Computed values

Q: What does GGA-PBEsol give for BaCaF$_{2}$Cl$_{2}$ (space group P4mm) (+1.6% uniaxial strain along [001])?
A: The calculated E$_{gap}$ is 4.85 eV.

Q: What does GGA-PBEsol give for Ta3Ni2Al4 (space group C222)?
A: The calculated E$_{gap}$ is 0.00 eV.

Q: What does PBE+D3(BJ) give for W$_{2}$Se (space group P4/nmm) (on the lattice of Ta2Se)?
A: The calculated E$_{gap}$ is 0.00 eV.

Q: What does GGA-PBEsol give for Cu$_{2}$SeTe (space group P$\bar{6}$m2)?
A: The calculated E$_{gap}$ is 0.00 eV.

Task: estimate the HSE03 result for TiSiO4 (space group Cmmm) (on the lattice of SnSiO4).
Answer: calculated E$_{gap}$ 2.26 eV

Experimentally, RuSi (P213) has a band gap of 0.26 eV (electrical transport).
Q: What does LDA (VWN) give for FeSi-type ruthenium monosilicide (space group P2$_{1}$3)?
A: The calculated E$_{gap}$ is 0.21 eV.

Task: estimate the GGA-PBEsol result for Pt$_{4}$GeSi$_{3}$ (space group Pm) (+0.5% uniaxial strain along [010]).
Answer: calculated E$_{gap}$ 0.00 eV

Q: What does PBEsol0 give for TaNbO$_{5}$ (space group Cm)?
A: The calculated E$_{gap}$ is 4.36 eV.

Task: estimate the HSEsol result for AlBAs2 (space group P-6m2).
Answer: calculated E$_{gap}$ 0.00 eV

Task: estimate the HSE06@PBE result for CsH$_{2}$SbO$_{4}$ (space group P2$_{1}$) (on the lattice of CsH2PO4).
Answer: calculated E$_{gap}$ 4.55 eV

Q: What does RPBE give for HgBa$_{2}$CdO$_{4}$ (space group P4/mmm) (on the lattice of HgBa2CuO4)?
A: The calculated E$_{gap}$ is 0.00 eV.

Q: What does PBE0 give for Al4PAs3 (space group I-42m)?
A: The calculated E$_{gap}$ is 2.85 eV.

Q: What does GGA-PBE give for magnesium ferrite (MgFe$_{2}$O$_{4}$) (space group Cmcm) (remark: doubtful: the gap is so narrow that the bands may be crossed or inverted)?
A: The calculated E$_{gap}$ is 0.09 eV.

Experiment gives In2O3 (R-3c) a band gap of 3.0 eV (corundum type, approximate).
Task: estimate the HSE06@PBE result for corundum-type indium oxide (space group R$\bar{3}$c).
Answer: calculated E$_{gap}$ 2.40 eV

Q: What does GGA-PBE give for GaInAsBi (space group Pmm2)?
A: The calculated E$_{gap}$ is 0.00 eV.

When Al0.5In0.5N (alloy, wurtzite, P63mc) is measured, the optical gap is 2.56 eV (film, sputtered on sapphire, degenerate n-type 10^20-10^21 cm-3, Burstein-Moss shifted).
Task: estimate the HSE06@PBE result for InAlN$_{2}$ (space group P3m1) (+1% biaxial strain in the (10-10) plane).
Answer: calculated E$_{gap}$ 1.91 eV

When GaN (P63mc) is measured, the band gap is 3.42 eV (wurtzite, 300 K).
Q: What does HSE give for wurtzite gallium nitride?
A: The calculated E$_{gap}$ is 3.24 eV.

Task: estimate the GGA-PBEsol result for Nb3VSe4Te4 (space group P3m1).
Answer: calculated E$_{gap}$ 0.00 eV

Q: What does GGA-PBEsol give for C14 Laves phase ThMn$_{2}$ (+1.5% shear strain between [0001] and [1-100])?
A: The calculated E$_{gap}$ is 0.00 eV.

In experiments on CuAl0.5Ga0.5O2 (alloy, R-3m), the band gap is 2.84 eV (optical absorption).
Task: estimate the HSE result for Cu$_{2}$AlGaO$_{4}$ (space group P$\bar{3}$m1).
Answer: calculated E$_{gap}$ 2.89 eV

In the lab, unstrained GaAs (zincblende, F-43m) shows a band gap of 1.43 eV.
Q: What does PBE+D4 give for zinc-blende GaAs (space group F-43m) (-1% biaxial strain in the (110) plane)?
A: The calculated E$_{gap}$ is 0.44 eV.

Q: What does GGA-PBEsol give for Mg$_{5}$Zn$_{2}$O$_{7}$ (space group I4/mmm) (-1.2% uniaxial strain along [001])?
A: The calculated E$_{gap}$ is 2.49 eV.

Task: estimate the GGA-PBEsol result for TaNb2N3 (space group Immm).
Answer: calculated E$_{gap}$ 0.00 eV

Task: estimate the HSE result for Sc5InN6 (space group C2/m) (+1% biaxial strain in the (100) plane).
Answer: calculated E$_{gap}$ 1.51 eV

Experiment gives Mg0.5Zn0.5O (alloy) a band gap of 4.5 eV (film).
Q: What does HSE03 give for MgZnO$_{2}$ (space group P3m1)?
A: The calculated E$_{gap}$ is 3.08 eV.

Q: What does HSE06@PBE give for In$_{5}$AlN$_{6}$ (space group Cm) (at 10 GPa)?
A: The calculated E$_{gap}$ is 1.35 eV.

When Ga0.5In0.5As (alloy, F-43m) is measured, the band gap is 0.72 eV (polycrystal, 300 K, direct, n = 5e16 to 2.5e18 cm-3, photoconductivity).
Q: What does LAK give for InGaAs$_{2}$ (space group P3m1) (on the lattice of InGaSb2)?
A: The calculated E$_{gap}$ is 0.00 eV.

In experiments on unstrained PdCu3 (Fm-3m), the band gap is 0 eV (a metal, no gap).
Task: estimate the WC+SOC result for L12 PdCu$_{3}$ (+2% biaxial strain in the (001) plane, other dimensions held).
Answer: calculated E$_{gap}$ 0.00 eV

In the lab, BeTe (zinc blende, F-43m) shows a band gap of 2.8 eV (300 K, indirect, optical reflection).
Q: What does AM05 give for wurtzite beryllium telluride?
A: The calculated E$_{gap}$ is 2.17 eV.

Task: estimate the GGA-PBE result for HfZrW$_{4}$ (space group F$\bar{4}$3m) (+3% biaxial strain in the (001) plane).
Answer: calculated E$_{gap}$ 0.00 eV

Task: estimate the HSE06@PBE result for BaMgC2O6 (space group R-3m) (+1.5% biaxial strain in the (10-10) plane).
Answer: calculated E$_{gap}$ 6.15 eV

Q: What does LDA give for YNi$_{3}$ (space group Pm$\bar{3}$m)?
A: The calculated E$_{gap}$ is 0.00 eV.